r²SCAN run on Mg2Co2Si in P4/mbm finished: K_0 = 121 GPa
r²SCAN run on Nb4Cu3 in P6/mmm finished: K_0 = 181 GPa
PET-MAD-S 1.6 (machine-learned potential) run on Zr2WC2 in P4/mbm finished: K_0 = 205 GPa
MACE-MPA-0 (machine-learned potential) run on Co3Al2B2 in Cmmm finished: K_0 = 190 GPa
PET-MAD-S 1.6 (machine-learned potential) run on Ag2SnP2 in P-3m1 finished: K_0 = 78 GPa
HSE run on cobalt monosilicide in P213, keeping the VSi lattice finished: K_0 = 39 GPa [lab value: unstrained CoSi (P213): bulk modulus 207 GPa]
GGA-PBEsol run on Ba2AlBiO6 in Fm-3m finished: K_0 = 140 GPa
GGA-PBEsol run on Sr2CdO3 in I4/mmm finished: K_0 = 100 GPa
PET-OMat-S (machine-learned potential) run on MgCd4S3Te2 in R3m finished: K_0 = 43 GPa
r²SCAN run on Cd4STe3 in P3m1 finished: K_0 = 43 GPa
r²SCAN run on NbRu5CoAl5 in I-4m2 finished: K_0 = 222 GPa
GGA-PBEsol run on SrZn4Ge3 in P4/mmm finished: K_0 = 67 GPa
MACE-MPA-0+D3(BJ) (machine-learned potential) run on Mg2CuGaSe4 in I-4 finished: K_0 = 57 GPa
GGA-PBEsol run on MgHg2ZnSe4 in R3m finished: K_0 = 52 GPa
EAM (force field) run on Ti5CuAl4 in P4/mmm finished: K_0 = 77 GPa
PET-OMat-S (machine-learned potential) run on Co10CuPd in Cm finished: K_0 = 175 GPa